Simulation summary

At the HSE06 level, orthorhombic AlCuKF₆ (No. 62) shows a calculated Eg of 4.75 eV.
According to HSE06, Ga2SbS4 (I4/m) has a calculated Eg of 1.78 eV.
According to HSE06, tetragonal NpRa₂S₆ (No. 137) has a calculated Eg of 2.06 eV.
According to HSE06, Ni3Pt (Pnma) has a calculated Eg of 0.00 eV.
At the r2SCAN+rVV10 level, tetragonal SnRb₂I₂Br₂ (No. 139) shows a calculated Eg of 1.17 eV.
At the r2SCAN level, tetragonal Pt₂Mg₉Ca (No. 141) shows a calculated Eg of 0.00 eV.
At the HSE06 level, monoclinic Cu₄PdSi (No. 12) shows a calculated Eg of 0.00 eV.
At the r2SCAN level, tetragonal Sn₃Mg₅K₂ (No. 139) shows a calculated Eg of 0.00 eV.
At the HSE06 level, orthorhombic NiBa₂As₃ (No. 69) shows a calculated Eg of 0.00 eV.
At the r2SCAN+rVV10 level, orthorhombic IrLa₅Sb₂ (No. 62) shows a calculated Eg of 0.00 eV.
According to r2SCAN+U, triclinic Mn₉Ca₂O₁₃ (No. 2) has a calculated Eg of 0.00 eV.
At the HSE06 level, AgUSe3 (R-3) shows a calculated Eg of 1.43 eV.
At the r2SCAN+rVV10 level, triclinic C₂₀H₃₉N₅O₇ (No. 1) shows a calculated Eg of 4.78 eV.
At the r2SCAN level, tetragonal Al₃Pt₁₂Ta (No. 123) shows a calculated Eg of 0.00 eV.
At the r2SCAN+rVV10 level, orthorhombic Ag₂TmGdTe₄ (No. 35) (remark: 4f levels left out) shows a calculated Eg of 1.04 eV.
According to r2SCAN, rhombohedral Co₉MgSc₂ (No. 166) has a calculated Eg of 0.00 eV.
At the HSE06 level, orthorhombic LiNaK₂Te₂ (No. 72) shows a calculated Eg of 3.09 eV.
According to HSE06, orthorhombic TlNaSe (No. 62) has a calculated Eg of 1.63 eV.
At the HSE06 level, tetragonal Sr₄As₂O (No. 139) shows a calculated Eg of 1.83 eV.
At the HSE06 level, YTiF7 (P21/c) shows a calculated Eg of 6.60 eV.
At the r2SCAN+U level, triclinic V₄O₃F₉ (No. 1) shows a calculated Eg of 0.96 eV.
At the HSE06 level, orthorhombic NbPS (No. 71) shows a calculated Eg of 0.00 eV. In experiments on it, the band gap is 0 eV (a metal, no gap).
According to HSE06, KSrHgSb (F-43m) has a calculated Eg of 1.37 eV.
According to HSE06, tetragonal NaFrPo (No. 129) has a calculated Eg of 1.75 eV.
At the HSE06 level, trigonal ThLi₂Sb₂ (No. 164) shows a calculated Eg of 0.81 eV.
According to HSE06, trigonal CeLiNaCl₆ (No. 163) has a calculated Eg of 3.18 eV.
At the HSE06 level, BeSiP2 (I-42d) shows a calculated Eg of 1.87 eV.
According to r2SCAN, tetragonal La₃Ge₆N₁₁ (No. 100) has a calculated Eg of 3.44 eV.
At the HSE06 level, KNaTlSb (F-43m) shows a calculated Eg of 0.34 eV.
According to HSE06, rhombohedral WHgCs₂Cl₆ (No. 166) has a calculated Eg of 1.52 eV.
According to HSE06, triclinic Li₂Ba₆Pb₃P₁₂O₄₀ (No. 2) has a calculated Eg of 5.50 eV.
According to HSE06, rhombohedral AmYO₄ (No. 166) has a calculated Eg of 0.43 eV.